{"formula": "MnBi", "sg": "P6₃/mmc", "xc": "DFT-PBEsol", "average volume per atom [Å^3/atom]": 22, "experiment": "volume = 24.50 Å³/atom (diffraction)"}
{"formula": "TaReS₄", "sg": "Pm", "xc": "PET-OMat-S+D3(BJ) (machine-learned potential)", "average volume per atom [Å^3/atom]": 18}
{"formula": "(100)-oriented Ga₂S₂Te surface", "sg": "I4₁md", "case": "14.5 Å slab", "xc": "PBE+D3(BJ)", "IP [eV]": 5.2}
{"formula": "(001)-oriented EuO surface", "sg": "Fm3̄m", "case": "9.9 Å slab", "xc": "DFT-r2SCAN", "WF [eV]": 2.2, "experiment": "EuO (Fm-3m): work function = 1.8 eV"}
{"formula": "(100)-oriented TaV surface", "sg": "Cmmm", "case": "8.0 Å slab", "xc": "DFT-PBE", "nearest-neighbor distance averaged over all atoms [Å]": 2.606, "extent of the slab's atomic coordinates along the surface normal [Å]": 6.193, "shortest interatomic contact [Å]": 2.536}
{"formula": "VCoNiSi₃", "sg": "R3m", "xc": "DFT-PBEsol", "lattice parameter a [Å]": 3.778, "c [Å]": 18.75, "crystal density [g/cc]": 5.434, "nearest-neighbor distance averaged over all atoms [Å]": 2.310, "shortest interatomic contact [Å]": 2.295}
{"formula": "Al₄N₃P", "sg": "Pm", "case": "neutral vacancy on the Al sublattice (site 4 of 4), +1.5% biaxial strain in the (001) plane of the ordered structure, 32-atom supercell", "xc": "MS2", "total magnetic moment per cell [μ_B]": 1, "max. atomic spin moment m_s [μ_B]": 0.213}
{"formula": "(001)-oriented ZrS surface", "sg": "P4/nmm", "case": "10.7 Å slab", "xc": "DFT (LDA)", "N(E) within ~0.2 eV of E_F [states/eV per atom]": 0.594}